Simulation summary

GGA-PBEsol gives Ba3Zr2TiO9 in P4/mmm an atomic volume of 14.0 Å³ per atom.
MACE-MPA-0 (machine-learned potential) gives NbCrN in P4/nmm an atomic volume of 11.3 Å³ per atom. Experiment gives it a volume of 11.36 Å³/atom (diffraction).